Computed values

Compound; Space group; Case; Functional; Remark; Cell volume per atom [Å³ per atom]; expt.
Mg-Nb-Rh compound MgNb2Rh3; P4/mmm; -; optB88-vdW; -; 15.7; -
WC-type HfS; P-6m2; -1.2% biaxial strain in the (11-20) plane; r²SCAN; -; 16.9; -
W-Cu compound W3Cu2; I4/mmm; -; r²SCAN; -; 14.3; -
rubidium lithium antimonide (RbLi2Sb); Amm2; -; SevenNet-0 (machine-learned potential); -; 30.1; -
barium orthovanadate; R-3m; uniaxially strained by -1.5% along [1-100]; GGA-PBEsol; -; 15.4; unstrained Ba3V2O8 (R-3m): volume 15.70 Å³/atom (diffraction)
CsYS2; R3m; -; LDA; -; 27.2; -
Nb-Ru-Fe compound NbRu2Fe; I4/mmm; -; r²SCAN; -; 14.6; -
Ga2B2P3Sb; R3m; -; BLYP; -; 19.1; -
Nb-Co-Ga compound Nb3Co2Ga3; P-62m; -; GGA-PBEsol; -; 14.8; -
Lu2H2ClI3; P3m1; -; rVV10; -; 24.0; -
barium copper oxide (Ba2CuO3); Immm; (001) plane strained biaxially by +0.75%; MACE-MPA-0 (machine-learned potential); -; 17.7; -
AgBPbO4; I-4; -; MS-PBEl; -; 14.5; -
CsRbH2S2; Pm; (100) plane strained biaxially by +0.75%; GGA-PBEsol; -; 27.9; -
lithium cadmium titanium carbide (Li2CdTi6C3); Cm; -; r²SCAN; doubtful; 15.0; -
Ti-Rh-Al compound TiRhAl5; P4/mmm; -; LDA; -; 15.5; -
magnesium orthogermanate; I-42d; -; GGA-PBEsol; -; 12.1; Mg2GeO4 (Fd-3m): volume 10.01 Å³/atom (diffraction)